Task: estimate the HSE06+D3(BJ) result for Zr2SnS5Se [P3m1].
Answer: calculated direct gap Eg,dir 1.826 eV

Task: estimate the HSE result for hexagonal strontium monoaluminate [#182] (using the BaAl2O4 cell parameters).
Answer: lowest zone-center optical phonon frequency (negative if imaginary) -103.1 1/cm

Task: estimate the HSE result for Cs4Mg2Pb2As3P [Fmm2] (on the lattice of Cs4Mg2Cd2As3P).
Answer: DOS within ~0.4 eV of EF 0.141 states/eV per atom

Task: estimate the MACE-MPA-0 (machine-learned potential) result for Hf3NbC2N2 [Pmm2].
Answer: E_f -1.34 eV/atom

Q: What does HSE give for tetragonal Pd5SnP [#123]?
A: The E_f is -0.72 eV/atom.

Task: estimate the HSE result for trigonal YScAu2Ge2 [#156].
Answer: average volume per atom 19.7 Å³/atom

Task: estimate the GGA-PBEsol result for rhombohedral Cd6MgS7 [#160].
Answer: ρ_calc 4.489 g/cc, average nearest-neighbor distance 2.505 angstrom, cell parameter a 4.103 angstrom, c 70.25 angstrom and average distance from the Mg site to its 4 nearest neighbors 2.468 angstrom

Task: estimate the HSE result for tetragonal SrY3Zn2 [#123] (using the SrCa3Zn2 cell parameters).
Answer: DOS within ~0.2 eV of EF 0.995 states/eV per atom

Q: What does HSE give for monoclinic CaZn4O5 [#12]?
A: The calculated direct gap Eg,dir is 3.207 eV.

Q: What does GGA-PBEsol give for rhombohedral MgCdZn5Se7 [#160]?
A: The calculated direct gap Eg,dir is 1.032 eV.

Task: estimate the rVV10 result for monoclinic Tl3TeBr [#12] (using the Tl3TeCl cell parameters).
Answer: lowest zone-center optical phonon frequency (negative if imaginary) 15.15 1/cm

Task: estimate the GGA-PBEsol result for tetragonal NbTiZnIn [#99] (using the HfTiZnIn cell parameters).
Answer: calculated bandgap 0.00 eV

Task: estimate the r²SCAN result for monoclinic K2PbI4 [#12].
Answer: maximum zone-centre vibrational frequency of the computational cell 116.1 1/cm

Q: What does r²SCAN give for CaYAgSSe2 [Cmcm]?
A: The E_f is -1.72 eV/atom.

Q: What does GGA-PBEsol give for orthorhombic SrZn2O3 [#71] (biaxially strained by -4.5% in the (001) plane)?
A: The average volume per atom is 11.6 Å³/atom.

Task: estimate the optPBE-vdW result for monoclinic K2N2F [#12].
Answer: DOS within ~0.4 eV of EF 0.415 states/eV per atom

Q: What does HSE give for monoclinic Cs2Ga2BiAsO [#8]?
A: The average volume per atom is 30.1 Å³/atom.

Q: What does r²SCAN give for rhombohedral In2Al3As4P [#160]?
A: The electron effective mass is 0.10 m₀.

Q: What does WC give for beta-trimagnesium diarsenide [#164]?
A: The E_f is -0.64 eV/atom.
In experiments on Mg3As2 (phase not stated), the formation enthalpy is -88.8 kcal/mol (298 K).

Q: What does GGA-PBEsol give for GaAl4P5 [I-4] (+1% biaxial strain in the (110) plane, other dimensions held)?
A: The calculated direct gap Eg,dir is 1.898 eV.

Task: estimate the rVV10 result for monoclinic MgAu2F8 [#12] (biaxially strained by -3% in the (001) plane).
Answer: lowest zone-center optical phonon frequency (negative if imaginary) -31.18 1/cm

Q: What does MACE-MPA-0 (machine-learned potential) give for orthorhombic InGa3NP2As [#25] (+3% (001) biaxial strain, out-of-plane dimension fixed)?
A: The lowest zone-center optical phonon frequency (negative if imaginary) is 72.13 1/cm.

Q: What does SevenNet-0 (machine-learned potential) give for BeO [P42/mnm]?
A: The average volume per atom is 7.3 Å³/atom.
Experimentally, it has a volume of 6.97 Å³/atom (diffraction).

Task: estimate the r²SCAN result for monoclinic Ba2CaNbO6 [#12] (-4.5% [100] uniaxial strain).
Answer: average volume per atom 15.1 Å³/atom